With GGA-PBE, we obtain for Zr₂V₃N₅ in R-3m (on the lattice of Zr2Nb3N5) (remark: doubtful) an electronic density of states near the Fermi level (within about 0.2 eV) of 0.921 states/eV per atom, a spin polarisation in the vicinity of the Fermi level of 19.84 % and a max. atomic spin moment m_s of 1.366 μB. With GGA-PBE, we obtain for wurtzite gallium(III) antimonide a lowest zone-center optical phonon frequency (negative if imaginary) of 38.26 1/cm. With GGA-PBEsol, we obtain for Sc₂GaN₃ in Pm a theoretical smallest direct gap of 2.682 eV. Calculations on ThZn₄C₄ in I4/m (on the lattice of ThAl4C4) with r²SCAN yield an average nearest-neighbor distance ⟨d_NN⟩ of 2.094 Å and a mean distance between the zinc site and the 4 closest atoms of 2.073 Å. With GFN1-xTB (tight binding), we obtain for boron nitride (BN) in P-6m2 a bulk modulus of 125 GPa. Experiment gives BN (cubic, F-43m) a bulk modulus of 400 GPa. Calculations on RuFe₅Pt₂ in Cmmm (+2.25% shear strain between [100] and [010]) with revPBE yield a theoretical energy band gap of 0.0 eV. With GGA-PBE, we obtain for Al3P2Sb in Imm2 (on the lattice of Ga3P2Sb) a theoretical smallest direct gap of 0.752 eV. Calculations on CdZnSSe in Cm (+3% biaxial strain in the (010) plane, other dimensions held) with GGA-PBE yield a theoretical smallest direct gap of 0.703 eV. As measured, Cd0.5Zn0.5S0.5Se0.5 (wurtzite, P63mc) has a band gap of 2.45 eV (film, 300 K, optical transmission). With SevenNet-0 (machine-learned potential), we obtain for GaTaCSn in P3m1 (at 1.5 GPa) an atomic volume of 18 Å³/atom. With SevenNet-l3i5 (machine-learned potential), we obtain for TiTa₂Nb₂N₅ in C2/m (-1% biaxial strain in the (001) plane) an atomic volume of 11 Å³/atom. With HSEsol, we obtain for a 2D sheet of WHfTe₄ (+1.5% biaxial strain in its plane) a theoretical energy band gap of 0.0 eV. With GGA-PBEsol, we obtain for Sr₂AgCrO₄ in P4/mmm (remark: not the ground state) a theoretical energy band gap of 0.0 eV. With GGA-PBE, we obtain for hcp elemental cadmium (+2.25% uniaxial strain along [11-20]) a lowest zone-center optical phonon frequency (negative if imaginary) of 25.74 1/cm. With PBE+D3(BJ), we obtain for HfSnS2Se2 in P3m1 a formation enthalpy of -1.0 eV/atom. With PET-OMat-S (machine-learned potential), we obtain for Cu₂PtNi in Cmmm a bulk modulus of 180 GPa. With AM05, we obtain for Li₂SbNbO₆ in Amm2 an atomic volume of 15 Å³/atom. With HSE06@PBE, we obtain for B₂NP in Cm (+0.75% biaxial strain in the (001) plane) a theoretical energy band gap of 1.8 eV. With GGA-PBE, we obtain for a 2D sheet of SnSeTe (remark: doubtful) a work function φ of 5.4 eV. Calculations on Na2SrSiS4 in P-42c with WC (remark: doubtful: it includes the strain energy of another functional's geometry) yield an energy relative to the ordered I-42m structure of 99.97 meV/atom. With r²SCAN, we obtain for zhangpeishanite (BaFCl) (at 1 GPa) a unit cell dimension a of 4.371 Å, a c-axis length of 7.181 Å, a theoretical density of 4.643 g/cm^3, an average nearest-neighbor distance ⟨d_NN⟩ of 2.820 Å, a minimum first-shell distance around Cl of 3.188 Å and a maximum distance from Cl to its first-shell neighbors of 3.335 Å. When BaFCl (tetragonal, P4/nmm) at ambient pressure is measured, the density is 4.51 g/cm³ (291 K). When BaFCl (E01 type, P4/nmm) at ambient pressure is measured, a = 4.38, c = 7.23 Å (X-ray diffraction). Calculations on WReO6 in P4/mmm (+2% uniaxial strain along [001]) with LDA yield an electronic density of states near the Fermi level (within about 0.2 eV) of 0.171 states/eV per atom. With HSE06@PBE, we obtain for Li₅PS₄Cl₂ in Amm2 a theoretical smallest direct gap of 4.010 eV. Calculations on rocksalt hafnium(IV) carbide in Fm-3m with GGA-PBE yield an atomic volume of 13 Å³/atom. Calculations on RbVNiO₆ in Imma with r²SCAN yield a theoretical energy band gap of 0.0 eV.